First-principles data

Calculations on ZrSiGeO₆ (P2) with DFT (LDA) yield a mean electron effective mass of 0.67 electron masses.
Calculations on Li8VO6 (R-3) (-2% biaxial strain in the (0001) plane) with DFT-PBE yield a volume of 8.1 Å³ per atom.
With DFT (r2SCAN), we obtain for high tridymite (SiO₂) ([112̄0] axis strained uniaxially by -1.2%) an energy relative to the unstrained cell of 1.311 meV/atom and a uniaxial stress, positive in tension of -1.943 GPa.
With DFT-PBE, we obtain for lacunar spinel GaV₄S₈ (F4̄3m) a lattice constant a of 9.727 Å, a density of 3.825 g/cm³, a mean distance to the nearest neighbour of 2.304 Å, a shortest distance from S to its first shell of neighbours of 2.303 Å and a longest distance from S to its first shell of neighbours of 2.537 Å. Experimentally, GaV4S8 (F-43m) has a = 9.665 Å (295 K, synchrotron powder X-ray diffraction).
Calculations on TaSiC₂ (P6₃mc) with MACE-MPA-0 (machine-learned potential) yield an elastic constant C44 of 39.08 GPa.
Calculations on ZnLiNaS₂ (I4̄m2) with DFT-PBEsol yield a formation energy of -1.03 eV per atom.
With SevenNet-l3i5+D3(BJ) (machine-learned potential), we obtain for LiBPbO₄ (I4̄) (remark: without LO-TO splitting) a highest zone-center phonon frequency of 875 cm⁻¹.
With PBE+D3(BJ), we obtain for Ag₄ClI₃ (P3m1) ([112̄0] axis strained uniaxially by -1%) a mean transverse strain of 0.400 %.
Calculations on a two-dimensional crystal of TaTiS₂Te₂ (in-plane ε_xx = ε_yy = +2%) with DFT-PBE yield a density of states within about 0.2 eV of the Fermi level of 0.595 states/eV per atom.
With PET-OMat-S+D3(BJ) (machine-learned potential), we obtain for β-VLi₃O₄ ((001) plane strained biaxially by +1.5%) a volume of 10.6 Å³ per atom. When unstrained VLi3O4 (Pmn21) is measured, the volume is 10.65 Å³/atom (diffraction).
With rSCAN, we obtain for MgHgPb₃Te₅ (R3m) (under 4 GPa) a volume of 29.6 Å³ per atom.
With DFT-PBEsol, we obtain for Fe2CoPt2Cu3 (Pmm2) a volume of 12.3 Å³ per atom.
With PET-OMAD-S (machine-learned potential), we obtain for a two-dimensional crystal of MoO₃ (in-plane ε_xx = ε_yy = +1.5%) an energy relative to the unstrained cell of 3.733 meV/atom and a mean in-plane stress, positive in tension of 2.129 N/m.
With DFT (r2SCAN), we obtain for SnZr₂HfS₈ (I4̄) (under 4 GPa) a theoretical smallest direct gap of 1.443 eV.
With DFT-PBEsol, we obtain for NaTlSb2Se4 (C2/m) (+1% uniaxial strain along [001]) a longest distance from Na to its first shell of neighbours of 3.042 Å and a mean transverse strain of -0.338 %.
Calculations on CrCTe (Pmn2₁) with DFT (LDA) yield a density of states within about 0.2 eV of the Fermi level of 0.343 states/eV per atom, a spin polarisation near the Fermi level of 67.68 % and a largest spin moment on one atom of 2.551 μB.